DFT results

Calculations on In4Sb3P in I-42m with HSE yield a theoretical lowest direct bandgap of 0.50 eV. Calculations on In2Zn3Te6 in Cm with HSE yield a theoretical lowest direct bandgap of 1.52 eV. Calculations on Sr2Sc2(B2O5)(BO3)2 in P-1 with r²SCAN0 yield a theoretical lowest direct bandgap of 7.69 eV, a mass density of 3.69 g/cm³ and a decomposition energy ΔE_d (compound minus competing phases) of 4 meV per atom. Calculations on MnRaS2 in Cmcm with HSE yield a theoretical lowest direct bandgap of 2.98 eV. With HSE, we obtain for RbBrO3 in R3m a theoretical lowest direct bandgap of 5.40 eV. Measurements on Bi2GeTe4 (R-3m) find an optical gap of 0.23 eV (298 K). Calculations on Bi2GeTe4 in R3m with HSE yield a theoretical lowest direct bandgap of 0.57 eV. Calculations on Zn2Zr3O8 in P63mc with r²SCANh yield a theoretical lowest direct bandgap of 4.80 eV, a theoretical band gap in the presence of spin-orbit coupling of 4.76 eV, a mass density of 5.45 g/cm³ and a decomposition energy ΔE_d (compound minus competing phases) of 171 meV per atom. Calculations on ZnGaAsS in R3m with HSE yield a theoretical lowest direct bandgap of 1.84 eV, a theoretical band gap in the presence of spin-orbit coupling of 1.73 eV, a mass density of 4.66 g/cm³ and a decomposition energy ΔE_d (compound minus competing phases) of 39 meV per atom. With HSE, we obtain for ZnGeO3 ilmenite a theoretical lowest direct bandgap of 4.61 eV and a theoretical band gap in the presence of spin-orbit coupling of 4.42 eV. As measured, Ba5Nb4O15 (P-3m1) has a smallest direct gap of 3.9 eV (powder, diffuse reflectance) and a band gap of 3.85 eV (layered perovskite). Calculations on Ba5Nb4O15 in P-3m1 with r²SCANh yield a theoretical lowest direct bandgap of 4.07 eV, a theoretical band gap in the presence of spin-orbit coupling of 4.03 eV, a mass density of 6.28 g/cm³ and a decomposition energy ΔE_d (compound minus competing phases) of -43 meV per atom. With HSE, we obtain for In4CdAs4Se in Cm a theoretical lowest direct bandgap of 0.58 eV. With r²SCAN+U, we obtain for V6CdCu9Rb2O26 in Pm a theoretical lowest direct bandgap of 1.70 eV.